1. Zn2STe (P-4m2), ε_biax = +1.2% in the (001) plane: LDA atomic volume 23.0 Å3/atom
2. fluorite-type lead(II) fluoride: optB88-vdW atomic volume 18.2 Å3/atom; vs lab value: volume = 17.46 Å³/atom (diffraction)
3. B2 IrAl, pressurized to 5 GPa: MS2 atomic volume 13.1 Å3/atom
4. Hf2Ge (I4/mcm): r2SCAN atomic volume 19.2 Å3/atom
5. CuAl3 (I4/mmm): EAM (force field) atomic volume 15.6 Å3/atom
6. TiCd (P4/nmm): PET-MAD-S 1.6 (machine-learned potential) atomic volume 18.9 Å3/atom; vs lab value: volume = 18.88 Å³/atom (diffraction)
7. AlSb (aluminum antimonide), pressurized to 8 GPa: r2SCAN atomic volume 26.3 Å3/atom; vs lab value: AlSb (F-43m) at ambient pressure: volume = 28.86 Å³/atom (diffraction)
8. rock salt lead selenide (Fm-3m), uniaxial [001] strain of +2.4%: PBE atomic volume 30.5 Å3/atom; vs lab value: unstrained PbSe (Fm-3m): volume = 28.45 Å³/atom (120 K, diffraction)
9. GaAl3As4 (P-43m): LDA atomic volume 22.4 Å3/atom
10. BaMg2Sb2 (P-3m1), pressurized to 4.5 GPa: AM05 atomic volume 29.0 Å3/atom; vs lab value: BaMg2Sb2 (P-3m1) at ambient pressure: volume = 31.92 Å³/atom (diffraction)
11. KNa3F4 (Pm-3m): PBEsol atomic volume 14.5 Å3/atom
12. ZnSe (zinc selenide), pressurized to 1 GPa: Stillinger-Weber (force field) atomic volume 22.4 Å3/atom; vs lab value: ZnSe (F-43m) at ambient pressure: volume = 22.55 Å³/atom (diffraction)
13. magnesium aluminate spinel (Fd-3m), pressurized to 3 GPa: PBEsol atomic volume 9.4 Å3/atom; vs lab value: MgAl2O4 (Fd-3m) at ambient pressure: volume = 9.87 Å³/atom (diffraction)
14. D022 tantalum trialuminide (I4/mmm), ε_biax = -2.4% in the (110) plane: PBEsol atomic volume 15.0 Å3/atom; vs lab value: unstrained TaAl3 (I4/mmm): volume = 15.75 Å³/atom (293 K, diffraction)
15. Ba3PbF8 (Pm-3m): PET-OMAD-S (machine-learned potential) atomic volume 18.9 Å3/atom
16. zinc-blende AlAs (F-43m): PBE atomic volume 23.6 Å3/atom; vs lab value: volume = 22.67 Å³/atom (diffraction)
17. NbTiMo2 (Fm-3m): PBEsol atomic volume 15.8 Å3/atom
18. β-LiAl (Fd-3m), +2% uniaxial strain along [110]: r2SCAN atomic volume 16.2 Å3/atom
19. RbN3 (rubidium azide) (P4/mmm): PET-MAD-S 1.6+D3(BJ) (machine-learned potential) atomic volume 19.1 Å3/atom
20. θ-Al2Cu: LDA atomic volume 14.0 Å3/atom; vs lab value: volume = 14.96 Å³/atom (diffraction)
21. antifluorite rubidium sulfide (Fm-3m): PBE+D4 atomic volume 39.1 Å3/atom; vs lab value: volume = 37.31 Å³/atom (diffraction)
22. TaHf2C3 (P-3m1): PET-OMat-S (machine-learned potential) atomic volume 12.0 Å3/atom
23. CaLa (P4/mmm): PET-OMAD-S (machine-learned potential) atomic volume 37.6 Å3/atom
24. MgCd2S3 (I-4m2): PET-OMat-S (machine-learned potential) atomic volume 25.1 Å3/atom